Simulation summary

crystal; system; functional; volume [A^3/atom]; measured
sphalerite-type CdTe; +1% uniaxial strain along [111]; PBEsol; 34.5; unstrained CdTe (F-43m): volume = 34.01 Å³/atom (diffraction)